Calculated properties

Compound; Symmetry; System; experiment; Theory; Remark; Cell volume per atom [Å^3/atom]
YZnIn5; P4/mmm; -; -; r2SCAN; -; 24.3
orthorhombic SrRa2S3; Immm; -; -; r2SCAN; -; 33.4
orthorhombic VTl3O4; Imm2; -; -; PBEsol; -; 19.0
Cd6TeSe5; Cm; -; -; PET-OMat-S (machine-learned potential); -; 30.9
monoclinic Y4Te3Se3S; C2; -; -; LDA; -; 27.4
rhombohedral Rh2BaAs; R-3m; -; -; r²SCAN+rVV10; -; 21.9
tetragonal TlNa2AsSe4; I-42m; -; -; PBEsol; -; 28.1
monoclinic Nb2Ta2Ti; C2/m; -; -; mBEEF; -; 17.3
trigonal Pd2LaCaAs2; P-3m1; -; -; r2SCAN; -; 21.9
orthorhombic ZnNiSi; Pmmm; -; -; PBEsol; -; 13.7
triclinic ordered PdAl0.5Ga0.5Te4; P-1; -; -; r2SCAN; doubtful: this method may have relaxed the cell to another structure than the given one; 26.2
tetragonal MnS; I-4m2; -; MnS (F-43m): volume = 21.95 Å³/atom (diffraction); HSE06; -; 22.2
BaSrCa2Zn; P4/mmm; -; -; PBEsol; -; 42.6
trigonal Pt3SnZrSe10; P3m1; under an applied pressure of 6 GPa; -; LDA; -; 19.5
monoclinic Ca4PBr5; C2/m; -; -; PET-OMat-S (machine-learned potential); -; 31.6
Ba3Sr3P3ICl2; Cm; -; -; HSE06; -; 34.7
rhombohedral GaTi2C; R3m; -; -; r2SCAN; -; 13.6
tetragonal GaFrO2; I-42d; -1.2% isotropic strain within the (001) plane; -; r2SCAN; -; 18.4
rhombohedral InScS2; R3m; -; -; MACE-MPA-0 (machine-learned potential); -; 22.9
TiTa2NbC4; Pmm2; -; -; PBEsol; -; 10.7
Y2SiMoO8; I-4; +1.2% biaxial strain in the (001) plane; -; PBEsol; -; 11.6
tetragonal Hg2ZnTe3; I-4m2; -; -; PET-MAD-S 1.6 (machine-learned potential); -; 33.0
trigonal Sn3S5Se; P31m; +0.75% isotropic strain within the (0001) plane; -; HSE06+D3(BJ); -; 22.5
trigonal In2PN; P3m1; -; -; BEEF-vdW; -; 21.2
tetragonal AuTa8; I4/mmm; -; -; EAM (force field); -; 18.2
rhombohedral Al2Ga5SbAs6; R3m; -; -; GFN1-xTB (tight binding); -; 24.1
orthorhombic GaAlSrS4; I222; -; -; LDA; -; 22.0
Ti3Ag; Pm-3n; -2% biaxial strain in the (001) plane; unstrained Ti3Ag (P4/mmm): volume = 17.31 Å³/atom (diffraction); EAM (force field); -; 17.8
orthorhombic ordered Sc0.75Al0.25N; Cmmm; -0.5% isotropic strain within the (001) plane; -; PET-OMat-S (machine-learned potential); -; 10.8
WRh3; P63/mmc; -; volume = 14.00 Å³/atom (diffraction); SevenNet-0 (machine-learned potential); -; 14.5
trigonal MoZrS3Te; P3m1; -; -; r²SCAN+rVV10; -; 22.1
tetragonal Co3Ta8Si; P422; -; -; SevenNet-l3i5 (machine-learned potential); -; 15.8